First-principles data

MACE-MPA-0 (machine-learned potential) run on KScRu₂O₆ (Amm2) finished: volume = 12.6 A^3/atom
PBE run on ordered CdSe₀.₅Te₀.₅ (P4̄m2) finished: volume = 33.0 A^3/atom
PBE run on Y₂CoMnO₆ (P6̄m2) finished: volume = 12.5 A^3/atom
PBEsol run on ordered Zr₀.₅Hf₀.₅O₂ (P2₁) finished: volume = 11.5 A^3/atom
LDA run on LuMo₆S₈ (R3̄), biaxial ε∥ = +1.2%, (0001) plane finished: volume = 17.2 A^3/atom
r²SCAN run on cubic perovskite CsCaBr₃ finished: volume = 37.3 A^3/atom
PET-OMat-S (machine-learned potential) run on Ga3As2Sb (Cm) finished: volume = 25.9 A^3/atom
r²SCAN run on PdNi3GeSi (Pmma), at 4.5 GPa finished: volume = 12.0 A^3/atom
PBE+rVV10L run on NiTa₂ (Fm3̄m) finished: volume = 17.4 A^3/atom; vs experimental value: NiTa2 (I4/mcm): volume 15.69 Å³/atom (diffraction)
SCAN run on Sn₂GePb (P3m1) finished: volume = 33.2 A^3/atom
r²SCAN run on Ta₂NbWMo₂ (Cmm2), biaxial ε∥ = -1%, (100) plane finished: volume = 16.5 A^3/atom
PET-OMat-S (machine-learned potential) run on LaBi₂FeO₆ (R3), under 20 GPa pressure finished: volume = 13.0 A^3/atom
SCAN run on SnPbSSe (R3m) finished: volume = 27.3 A^3/atom
PBEsol run on Rb₃Bi (Fm3̄m), under 2 GPa pressure finished: volume = 38.7 A^3/atom
MACE-MPA-0 (machine-learned potential) run on CoCu (P6₃/mmc) finished: volume = 11.4 A^3/atom
vdW-DF-C09 run on Li2O (Pn-3m) finished: volume = 12.5 A^3/atom; vs experimental value: Li2O (Fm-3m): volume 8.19 Å³/atom (diffraction)